Calculated properties

compound, space group, case, method, remark, result, lab value
PtPdGeSi, Pmc21, +1.6% uniaxial strain along [001], r2SCAN, -, atomic volume 16 Å³/atom, -
orthorhombic In2SiO5, No. 62, -, PBE+D4, -, me* 0.30 m_0, -
L12 FeNi3, Pm-3m, "+1.5% uniaxial strain along [001], other dimensions held", SevenNet-0 (machine-learned potential), -, "elastic strain energy 1.830 meV/atom; σ (uniaxial, tension positive) 3.546 GPa", -
rhombohedral TaNbSi2, No. 166, at 20 gigapascals, r2SCAN, -, density of states N(E) averaged over approximately EF ± 0.2 eV 0.539 states/eV per atom, -
wurtzite SiGe, P63mc, +3% biaxial strain in the (0001) plane, rSCAN, -, lowest q = 0 optical phonon frequency ν_opt (minus sign if imaginary) 75.26 cm⁻¹, -
orthorhombic VTaO4, No. 65, -, PBE, -, atomic volume 11 Å³/atom, -
trigonal HgZnBiI, No. 156, -, PET-MAD-S 1.6+D3(BJ) (machine-learned potential), -, Hill shear modulus 11.83 GPa; polycrystalline Young's modulus (Hill) 31.36 GPa; stiffness matrix element C11 44.95 GPa; stiffness matrix element C12 25.26 GPa; stiffness matrix element C13 17.15 GPa; stiffness matrix element C33 60.10 GPa, -
rock-salt LiI, -, at 3 gigapascals, r2SCAN, without LO-TO splitting, ω_max(Γ) 195 cm⁻¹, "LiI (Fm-3m): highest zone-centre phonon 144 cm⁻¹ (film, far-infrared transmission)"
α-Bi2SeO5, -, "+1.5% strain along [001], no Poisson relaxation", optB88-vdW, -, calculated electronic band gap 2.7 eV, -
Cd3ZnS4, P3m1, -, HSE06@PBE, -, calculated electronic band gap 2.1 eV, -
rhombohedral Al2Te3, No. 146, +1.5% [1-100]/[0001] shear strain, BLYP, doubtful, hole effective mass (harmonic mean over directions) 0.498 m_0, -
hexagonal MoCrC2, No. 194, -, PBEsol, -, formation energy from the elements 0.0 eV per atom, -
VNbO4, Cmmm, +1.2% uniaxial strain along [100], PBEsol, -, atomic volume 11 Å³/atom, -
rhombohedral MgSnO3, No. 148, "R-3-ordered, unlike-pair fraction 38%", revPBE+D3, doubtful: it includes the strain energy of another functional's geometry, energy measured from that of the R-3 ordering with an unlike-pair fraction of 25% 70.86 meV/atom, -
trigonal SiGe2C, No. 156, -, r2SCAN+rVV10, -, density of states N(E) averaged over approximately EF ± 0.2 eV 0.345 states/eV per atom; mean magnitude of the group velocity on the Fermi surface 7.367 10⁵ m/s, -
tetragonal Cu2FeSnSe4, No. 121, -, PBEsol, -, atomic volume 22 Å³/atom, -